DFT results

compound  symmetry  case  functional  remark  result  measured
trigonal MgCu₇S₅Se₃  P3m1  +1% isotropic strain within the (0001) plane  SOGGA  -  electronic DOS in a window of about ±0.4 eV centered on the Fermi energy 0.735 states/eV per atom; strain energy per atom 0.938 meV atom⁻¹; half-trace of the in-plane stress tensor (compression negative) 0.899 GPa  -
monoclinic Ag₂SrCaMg₂Si₂N₆  C2  -  MACE-MPA-0+D3(BJ) (machine-learned potential)  -  frequency of the lowest Γ-point optical mode (negative values denote imaginary frequencies) 71.05 cm-1  -
Co3Ni  P-6m2  at 4 GPa  DFT-PBEsol  -  a-axis lattice constant 2.439 Å; lattice constant c 7.905 Å; mass per unit volume 9.606 g/cm^3; mean nearest-neighbour distance 2.421 Å; shortest Co nearest-neighbour distance 2.416 Å; first-shell Co bond distance (max.) 2.439 Å  -
monoclinic C₇H₃F₂N  P2₁/m  under 4 GPa pressure  DSH  -  calculated band gap 5.7 eV  -
tetragonal TaTiRu₃Co₃  P4̄m2  -  SevenNet-0 (machine-learned potential)  -  bulk elastic modulus 217 GPa  -
monoclinic BaSrMgGa₂Bi₄  Cm  -  mBEEF  doubtful: it includes the strain energy of another functional's geometry  formation energy per atom -0.5 eV per atom  -
cubic nickel  Fm3̄m  -  DFT (r2SCAN)  -  volume 11 A^3/atom  volume 10.94 Å³/atom (diffraction)
tetragonal BaSr₂CaMg₄Co₄Cd₈  I4/mmm  -  HSEsol  -  electronic DOS in a window of about ±0.4 eV centered on the Fermi energy 0.373 states/eV per atom  -
monoclinic C₂HgN₂Se₂  C2/m  under 1 GPa pressure  HSE06+D3  -  average electron effective mass 0.67 m0  -
orthorhombic copper(I) dicyanamide  Pnma  -  r2SCAN0  -  calculated band gap 5.0 eV  -
tetragonal BaPd₂Sb₂  I4/mmm  uniaxial ε_[100] = +3.6%, ε_⊥ = 0  HSEsol  -  calculated band gap 0.0 eV  -
cubic MgNi₂Ga  Fm3̄m  -  LAK  -  electronic DOS in a window of about ±0.2 eV centered on the Fermi energy 0.647 states/eV per atom; average Fermi velocity 4.933 10⁵ m/s  -
orthorhombic Zn₂GaGe  Pmma  -  hybrid DFT (HSE06)  doubtful: it includes the strain energy of another functional's geometry  formation energy per atom 0.2 eV per atom  -
BaScAgSe3  P21/m  -  DFT-PBEsol  -  average electron effective mass 0.49 m0  -
rhombohedral CdMn₃Se₂Te₂  R3m  under 0.5 GPa pressure  DFT-PBEsol  not the ground state  volume change -1.243 %  -
tetragonal SrCo₄P₃  P4/mmm  -  DFT-PBEsol  -  electronic DOS in a window of about ±0.2 eV centered on the Fermi energy 0.452 states/eV per atom  -
tetragonal V₂Pb  I4/mmm  -  PET-OMat-S (machine-learned potential)  -  stiffness matrix element C44 68.17 GPa; polycrystalline Poisson's ratio ν (Hill average) 0.275; longitudinal sound speed in the polycrystalline material 4.360 km/s; transverse wave speed c_T in a polycrystalline solid 2.429 km/s; θ_D^el 313.1 K  -
NbAuGa  P-6m2  -  OFR2  -  volume 16 A^3/atom  -
InGaPAs  Pm  -  DFT-PBEsol  doubtful: the gap is so narrow that the bands may be inverted  average electron effective mass 0.03 m0  -
monoclinic KLaSiSe₂S₂  P2₁  -  MACE-MPA-0 (machine-learned potential)  -  bulk elastic modulus 19 GPa  -
tetragonal Ca₄SbS₂Cl  I4/mmm  -  DFT-PBEsol  -  volume 25 A^3/atom  -
monoclinic C₉H₉ClO₃  P2₁  -  r2SCAN+D3(BJ)  -  a-axis lattice constant 6.219 Å; b-axis lattice constant 6.910 Å; lattice constant c 10.48 Å; mass per unit volume 1.527 g/cm^3; mean nearest-neighbour distance 1.160 Å; β angle of the conventional unit cell 104.3 deg  a = 6.377, b = 6.972, c = 10.514 Å (122 K, on the paper's own axes)
KScSiSe2S2  P21  -  MACE-MPA-0 (machine-learned potential)  -  formation energy per atom -1.2 eV per atom  -
GaCoF6  R-3  -1.5% uniaxial strain along [0001]  hybrid DFT (HSE06)  -  net spin moment 0.5 μB per atom  -
rhombohedral LaAsO₃  R3m  -  DFT (LDA)  doubtful: it relaxed to a cell whose proportions differ from the given one's by over 8%  frequency of the lowest Γ-point optical mode (negative values denote imaginary frequencies) 110.5 cm-1; average electronic part of the relative permittivity 3.609; mean long-wavelength refractive index 1.900; linear birefringence (e-ray index minus o-ray index) -0.081  -
monoclinic CaTiF₅  C2/c  -  N12  -  volume 15 A^3/atom  volume 14.94 Å³/atom (293 K, diffraction)
Sr4In6O12S  I-43m  -  hybrid DFT (HSE06)  -  calculated E_g^dir 2.744 eV  -
triclinic C₂H₇ClN₄O₄Te  P1̄  -  r2SCAN+D3(BJ)  -  calculated E_g^dir 2.607 eV  -
Ba2AlNbO6  Fm-3m  -  DFT-PBEsol  -  mass per unit volume 6.524 g/cm^3; mean nearest-neighbour distance 2.136 Å; a-axis lattice constant 7.934 Å; average Al-site bond length (6 nearest neighbors) 1.964 Å  -
tetragonal ordered InP₀.₄As₀.₆  I4̄m2  -0.8% isotropic strain within the (110) plane  SOGGA11  -  volume 28 A^3/atom  -
rhombohedral RbGdTe₂  R3̄m  -  DFT-PBEsol  -  volume 37 A^3/atom  -
InNbO4  P2/c  +1.6% uniaxial strain along [100], other dimensions held  MACE-MPA-0 (machine-learned potential)  -  strain energy per atom 2.319 meV atom⁻¹; stress along the uniaxial loading direction (positive for tension) 3.642 GPa  -